Computed values

At the r2SCAN level, trigonal Ti₂HfCN₂ [P3m1] (remark: doubtful: it includes the strain energy of another functional's geometry) shows a formation enthalpy of -1.68 eV/atom. According to HSE06@PBE, cubic Ba₂SrSO₆ [Fm3̄m] has a calculated band gap of 5.67 eV. According to r2SCAN, orthorhombic NbSi₃C₂Ge₂ [Cmm2] has a mass density of 4.618 g/cm^3, a mean distance to the closest neighbouring atom of 2.044 Å, a lattice parameter a of 6.217 Å, a length of lattice vector b of 7.383 Å, a c of 5.428 Å and a Nb-site bond length averaged over the 4 nearest neighbours of 2.356 Å. At the PBE level, orthorhombic SrPbZrTiO₆ [Pmm2] (+3% uniaxial strain along [001]) shows a V/N of 14.1 Å3/atom. At the PBEsol level, tetragonal ordered LaGa₀.₅Al₀.₅O₃ [P4/mmm] (at 7.5 GPa) shows a volume change of -3.375 %. Experiment gives unstrained TiAg (P4/nmm) a = 2.903 Å. According to PBEsol, gamma-CuTi-type TiAg (+2.25% uniaxial strain along [001]) has a lattice parameter a of 2.852 Å, a c of 8.220 Å, a mass density of 7.735 g/cm^3, a mean distance to the closest neighbouring atom of 2.813 Å, a shortest Ti–neighbor distance in the first coordination shell of 2.774 Å and a maximum first-shell bond length around titanium of 2.919 Å. According to PBE, InAl3B2N6 [P3m1] has a V/N of 9.9 Å3/atom. Measurements on MoN (P63mc) at ambient pressure find a band gap of 0 eV (a metal, no gap). According to LDA, MoN [P63/mmc] (at 12 GPa) has a calculated band gap of 0.00 eV. According to LDA, Hg2SeTe [P3m1] (remark: doubtful) has a C44 of 11.61 GPa, a Poisson's ratio (Hill) of 0.380, a longitudinal wave velocity of the polycrystalline aggregate of 2.884 km s⁻¹, a polycrystalline transverse sound velocity of 1.268 km s⁻¹ and a Debye temperature derived from elastic moduli of 135.6 K. According to LAK, Ti2CN [P4/mmm] (+1% biaxial strain in the (100) plane) has a density of electronic states g(E) within roughly 0.2 eV on either side of the Fermi level of 0.304 states/eV per atom and an average Fermi velocity of 6.322 10⁵ m/s. At the PBE level, defect pyrochlore SbAgO₃ (remark: doubtful: it includes the strain energy of another functional's geometry) shows a formation enthalpy of -0.76 eV/atom. At the MACE-MPA-0 (machine-learned potential) level, rhombohedral Mg₂PCl [R3m] (+2.4% biaxial strain in the (0001) plane) shows a softest optical mode frequency at q = 0 (negative if unstable) of 65.32 cm⁻¹. According to r2SCAN, trigonal Ni₄Cu₅Sn₃ [P3m1] (remark: doubtful: it includes the strain energy of another functional's geometry) has a formation enthalpy of -0.05 eV/atom. At the r²SCAN+D3(BJ) level, InGa2P3 [I-4m2] (-3.6% uniaxial strain along [100]) shows a hole eff. mass (directional harmonic avg.) of 0.231 mₑ, a ΔE vs. the undeformed cell of 11.92 meV/atom and a σ_uniaxial (tensile > 0) of -4.972 GPa. At the PBE+D2 level, a sheet of MnTiCl6 shows an ionization potential of 6.25 eV. At the PBE level, tetragonal Ba₂SrTi₃O₉ [P4mm] (+0.5% biaxial strain in the (100) plane) shows a c of 12.50 Å, a mass density of 5.453 g/cm^3, a mean distance to the closest neighbouring atom of 2.083 Å, a shortest Sr–neighbor distance in the first coordination shell of 2.684 Å, a maximum first-shell bond length around strontium of 2.949 Å and a perpendicular strain ε⊥ along the (100) normal of -0.345 %. At the PET-MAD-S 1.6 (machine-learned potential) level, cubic LiAg₂Ga [Fm3̄m] (on the lattice of LiAg2Al) (remark: without LO-TO splitting) shows a top zone-centre optical mode of 344 cm⁻¹. At the PBE level, trigonal BaEuSi₄ [P3̄m1] shows a formation enthalpy of -0.44 eV/atom. At the LDA (VWN) level, BiNbSe4 [P-6m2] (-3.6% biaxial strain in the (0001) plane) shows a density of electronic states g(E) within roughly 0.2 eV on either side of the Fermi level of 0.848 states/eV per atom. According to LAK, Mg3Sc [P63/mmc] (remark: doubtful: it includes the strain energy of another functional's geometry) has a formation enthalpy of 0.25 eV/atom. According to LDA, Fe4Co3Pd [P4/mmm] has a calculated band gap of 0.00 eV. According to PBE, rhombohedral MgMnAs₂ [R3m] (on the lattice of MgIrAs2) has a density of electronic states g(E) within roughly 0.2 eV on either side of the Fermi level of 0.335 states/eV per atom, an average Fermi velocity of 4.931 10⁵ m/s, a near-EF spin polarization of 90.16 % and a largest local spin magnetic moment μ_spin of 3.146 Bohr magnetons. In experiments on TiFe (Pm-3m) at ambient pressure, the volume is 13.18 Å³/atom (diffraction). According to PBE, CsCl-type TiFe (at 8 GPa) has a V/N of 12.4 Å3/atom. According to PBEsol, cubic CdCuAl₄O₈ [F4̄3m] has a largest local spin magnetic moment μ_spin of 0.562 Bohr magnetons.